Calculated properties

orthorhombic Cu<sub>2</sub>CdSiTe<sub>4</sub> in Ama2 / DFT (r2SCAN) / lattice constant a: 8.577 Å / lattice constant b: 8.629 Å / lattice constant c: 12.16 Å / density: 5.743 g/cm³ / mean distance to the nearest neighbour: 2.597 Å [experimental value: Cu2CdSiTe4 (stannite, I-42m): density 5.86 g/cm³ (300 K, X-ray)]
HfMo3V2N6 in P3m1 / DFT (r2SCAN) / lattice constant a: 2.857 Å / lattice constant c: 16.70 Å / density: 9.177 g/cm³ / mean distance to the nearest neighbour: 2.128 Å
beta-BiFeO<sub>3</sub> in Pnma, at p = 6 GPa / DFT (r2SCAN) (remark: not the ground state) / lattice constant a: 5.618 Å / lattice constant b: 7.738 Å / lattice constant c: 5.390 Å / density: 8.868 g/cm³ / mean distance to the nearest neighbour: 2.065 Å / shortest distance from Fe to its first shell of neighbours: 2.011 Å [experimental value: BiFeO3 (rhombohedral R3c) at ambient pressure: density 8.33 g/cm³ (powder, X-ray density, XRD Rietveld)]
monoclinic Ge<sub>6</sub>S<sub>3</sub>Se<sub>2</sub>Te in Cm, biaxially strained by +1.2% in the (001) plane / DFT (PBEsol) / lattice constant a: 12.98 Å / lattice constant b: 3.936 Å / lattice constant c: 11.20 Å / density: 5.190 g/cm³ / mean distance to the nearest neighbour: 2.578 Å / shortest distance from S to its first shell of neighbours: 2.463 Å
monoclinic V<sub>9</sub>MoW in Cm, at p = 1.5 GPa / DFT (r2SCAN) / lattice constant a: 12.46 Å / lattice constant b: 4.279 Å / lattice constant c: 6.510 Å / density: 8.171 g/cm³ / mean distance to the nearest neighbour: 2.549 Å / shortest distance from W to its first shell of neighbours: 2.539 Å
Gd2S3-type Y<sub>2</sub>O<sub>3</sub> in Pnma, under uniaxial strain of -3% in the [010] direction / hybrid DFT (HSE06) / lattice constant a: 5.988 Å / lattice constant b: 3.205 Å / lattice constant c: 13.05 Å / density: 5.986 g/cm³ / mean distance to the nearest neighbour: 2.241 Å / shortest distance from O to its first shell of neighbours: 2.190 Å [experimental value: unstrained Y2O3 (cubic, Ia-3): density 5.03 g/cm³ (X-ray density)]
B20 MnGe, biaxially strained by -2% in the (111) plane / DFT (PBEsol) / lattice constant a: 4.641 Å / density: 8.485 g/cm³ / mean distance to the nearest neighbour: 2.367 Å / shortest distance from Ge to its first shell of neighbours: 2.353 Å / longest distance from Ge to its first shell of neighbours: 2.929 Å / strain normal to the (111) plane: 1.407 % [experimental value: unstrained MnGe (B20 (FeSi type), P213): a = 4.795 Å (X-ray powder diffraction)]
orthorhombic Al<sub>8</sub>N<sub>2</sub>P<sub>4</sub>SbAs in Amm2, under uniaxial strain of -2.25% in the [001] direction / DFT (r2SCAN) / lattice constant a: 7.704 Å / lattice constant b: 7.525 Å / lattice constant c: 10.14 Å / density: 3.190 g/cm³ / mean distance to the nearest neighbour: 2.161 Å / shortest distance from P to its first shell of neighbours: 2.332 Å
monoclinic ZrPd<sub>2</sub>NiSi<sub>4</sub> in Pm / DFT (r2SCAN) / lattice constant a: 5.647 Å / lattice constant b: 3.706 Å / lattice constant c: 5.802 Å / density: 6.631 g/cm³ / mean distance to the nearest neighbour: 2.397 Å / β of the conventional cell: 101.6 °
Cd2Si2SbPAs2 in C2 / DFT (r2SCAN) / lattice constant a: 12.41 Å / lattice constant b: 5.964 Å / lattice constant c: 5.997 Å / density: 4.906 g/cm³ / mean distance to the nearest neighbour: 2.404 Å / β of the conventional cell: 117.1 °
rhombohedral Ti<sub>2</sub>Si<sub>5</sub>C<sub>7</sub> in R3m, biaxially strained by -0.75% in the (0001) plane / DFT (r2SCAN) / lattice constant a: 3.118 Å / lattice constant c: 54.77 Å / density: 3.459 g/cm³ / mean distance to the nearest neighbour: 1.902 Å / shortest distance from Ti to its first shell of neighbours: 1.967 Å / longest distance from Ti to its first shell of neighbours: 2.083 Å
orthorhombic CdGa<sub>3</sub> in Cmmm / DFT (r2SCAN) / lattice constant a: 6.305 Å / lattice constant b: 8.306 Å / lattice constant c: 2.914 Å / density: 6.999 g/cm³ / mean distance to the nearest neighbour: 2.914 Å / shortest distance from Ga to its first shell of neighbours: 2.914 Å
monoclinic Zr<sub>2</sub>CoGe<sub>2</sub> in C2/m, at p = 15 GPa / DFT (r2SCAN) / lattice constant a: 9.642 Å / lattice constant b: 3.858 Å / lattice constant c: 9.353 Å / density: 8.314 g/cm³ / mean distance to the nearest neighbour: 2.443 Å / shortest distance from Co to its first shell of neighbours: 2.250 Å
hexagonal La<sub>5</sub>ZnPb<sub>3</sub> in P6<sub>3</sub>/mcm, biaxially strained by -0.8% in the (0001) plane / DFT (r2SCAN) / lattice constant a: 9.744 Å / lattice constant c: 7.041 Å / density: 7.924 g/cm³ / mean distance to the nearest neighbour: 3.267 Å / shortest distance from Pb to its first shell of neighbours: 3.288 Å / longest distance from Pb to its first shell of neighbours: 3.694 Å
tetragonal Cu<sub>8</sub>Ge in I4/mmm, biaxially strained by -0.5% in the (001) plane / DFT (r2SCAN) / lattice constant a: 7.577 Å / lattice constant c: 3.708 Å / density: 9.065 g/cm³ / mean distance to the nearest neighbour: 2.508 Å / shortest distance from Ge to its first shell of neighbours: 2.542 Å / longest distance from Ge to its first shell of neighbours: 2.585 Å
trigonal Mn<sub>3</sub>NbZn<sub>8</sub> in P3m1, at p = 10 GPa / DFT (r2SCAN) / lattice constant a: 4.851 Å / lattice constant c: 7.895 Å / density: 8.059 g/cm³ / mean distance to the nearest neighbour: 2.517 Å / shortest distance from Mn to its first shell of neighbours: 2.768 Å / longest distance from Mn to its first shell of neighbours: 3.018 Å
orthorhombic Fe<sub>11</sub>Si in Cmmm, at p = 3 GPa / DFT (r2SCAN) / lattice constant a: 4.008 Å / lattice constant b: 12.05 Å / lattice constant c: 5.643 Å / density: 7.827 g/cm³ / mean distance to the nearest neighbour: 2.444 Å / shortest distance from Fe to its first shell of neighbours: 2.438 Å
tetragonal Y<sub>4</sub>Hf<sub>3</sub> in I4/mmm, biaxially strained by +2% in the (001) plane / DFT (r2SCAN) / lattice constant a: 3.350 Å / lattice constant c: 35.07 Å / density: 7.519 g/cm³ / mean distance to the nearest neighbour: 3.273 Å / shortest distance from Hf to its first shell of neighbours: 3.105 Å / longest distance from Hf to its first shell of neighbours: 3.413 Å
C2H6Se6 in P21/c, at 2 GPa / r2SCAN+D3(BJ) / lattice constant a: 8.261 Å / lattice constant b: 3.886 Å / lattice constant c: 14.63 Å / density: 3.751 g/cm³ / mean distance to the nearest neighbour: 1.526 Å / shortest distance from C to its first shell of neighbours: 1.442 Å
monoclinic Rb<sub>2</sub>Si<sub>2</sub>Se<sub>5</sub> in C2/c, biaxially strained by -2.4% in the (001) plane / DFT (r2SCAN) / lattice constant a: 15.79 Å / lattice constant b: 15.68 Å / lattice constant c: 9.580 Å / density: 3.596 g/cm³ / mean distance to the nearest neighbour: 2.494 Å / shortest distance from Si to its first shell of neighbours: 2.174 Å
Ge5Si2 in R3m, at 6 GPa / DFT (r2SCAN) / lattice constant a: 3.875 Å / lattice constant c: 66.40 Å / density: 4.838 g/cm³ / mean distance to the nearest neighbour: 2.361 Å / shortest distance from Ge to its first shell of neighbours: 2.346 Å / longest distance from Ge to its first shell of neighbours: 2.404 Å
rhombohedral InAl<sub>4</sub>NP<sub>4</sub> in R3m / DFT (r2SCAN) / lattice constant a: 3.784 Å / lattice constant c: 46.69 Å / density: 3.104 g/cm³ / mean distance to the nearest neighbour: 2.248 Å
trigonal MgZnO<sub>2</sub> in P3m1, under uniaxial strain of -3% in the [11-20] direction / DFT (r2SCAN) / lattice constant a: 3.265 Å / lattice constant c: 5.180 Å / density: 4.315 g/cm³ / mean distance to the nearest neighbour: 1.963 Å / shortest distance from Mg to its first shell of neighbours: 1.952 Å / longest distance from Mg to its first shell of neighbours: 1.975 Å
hexagonal TiMoS<sub>2</sub>Te<sub>2</sub> in P-6m2 / rev-vdW-DF2 / lattice constant a: 3.435 Å / lattice constant c: 12.70 Å / density: 5.923 g/cm³ / mean distance to the nearest neighbour: 2.594 Å / shortest distance from Ti to its first shell of neighbours: 2.471 Å / longest distance from Ti to its first shell of neighbours: 2.471 Å
trigonal Ca<sub>3</sub>Au<sub>2</sub>Zn<sub>2</sub>Sb<sub>4</sub> in P-3m1 / DFT (r2SCAN) / lattice constant a: 4.588 Å / lattice constant c: 15.57 Å / density: 6.622 g/cm³ / mean distance to the nearest neighbour: 2.857 Å / shortest distance from Sb to its first shell of neighbours: 2.664 Å / longest distance from Sb to its first shell of neighbours: 2.771 Å
monoclinic Ca<sub>2</sub>LaAgS<sub>4</sub> in P2/m / DFT (PBEsol) / lattice constant a: 6.753 Å / lattice constant b: 4.062 Å / lattice constant c: 7.015 Å / density: 4.173 g/cm³ / mean distance to the nearest neighbour: 2.802 Å / β of the conventional cell: 109.8 °
D022 NbPd<sub>3</sub> in I4/mmm, at p = 2 GPa / DFT (r2SCAN) / lattice constant a: 3.893 Å / lattice constant c: 8.004 Å / density: 11.28 g/cm³ / mean distance to the nearest neighbour: 2.753 Å / shortest distance from Pd to its first shell of neighbours: 2.753 Å / longest distance from Pd to its first shell of neighbours: 2.792 Å [experimental value: NbPd3 (I4/mmm) at ambient pressure: a = 3.895, c = 7.913 Å (diffraction)]
monoclinic HfZr<sub>2</sub>S<sub>3</sub>Se<sub>3</sub> in Cm / r2SCAN+D3(BJ) / lattice constant a: 19.28 Å / lattice constant b: 3.715 Å / lattice constant c: 6.017 Å / density: 5.347 g/cm³ / mean distance to the nearest neighbour: 2.588 Å / β of the conventional cell: 90.03 °
trigonal NiTi in P31m, at p = 8 GPa / DFT (PBEsol) / lattice constant a: 7.072 Å / lattice constant c: 5.187 Å / density: 7.088 g/cm³ / mean distance to the nearest neighbour: 2.434 Å / shortest distance from Ni to its first shell of neighbours: 2.399 Å / longest distance from Ni to its first shell of neighbours: 2.788 Å [experimental value: NiTi (austenite, Pm-3m) at ambient pressure: density 6.45 g/cm³ (typical value for wire)]
orthorhombic SbSe in Imm2 / r2SCAN+D3(BJ) / lattice constant a: 3.925 Å / lattice constant b: 14.33 Å / lattice constant c: 4.144 Å / density: 5.722 g/cm³ / mean distance to the nearest neighbour: 2.666 Å / shortest distance from Sb to its first shell of neighbours: 2.666 Å
monoclinic C<sub>10</sub>H<sub>8</sub>N<sub>2</sub>S<sub>2</sub> in P2<sub>1</sub>/c, at p = 0.5 GPa / HSE06+D3 / lattice constant a: 8.129 Å / lattice constant b: 6.438 Å / lattice constant c: 9.524 Å / density: 1.587 g/cm³ / mean distance to the nearest neighbour: 1.236 Å / shortest distance from S to its first shell of neighbours: 1.717 Å
hexagonal MoN in P6<sub>3</sub>/mmc, under uniaxial strain of +2.4% in the [1-100] direction / DFT (r2SCAN) / lattice constant a: 2.893 Å / lattice constant c: 11.33 Å / density: 9.025 g/cm³ / mean distance to the nearest neighbour: 2.157 Å / shortest distance from Mo to its first shell of neighbours: 2.138 Å / longest distance from Mo to its first shell of neighbours: 2.223 Å [experimental value: unstrained MoN (hexagonal): density 9.18 g/cm³ (theoretical density)]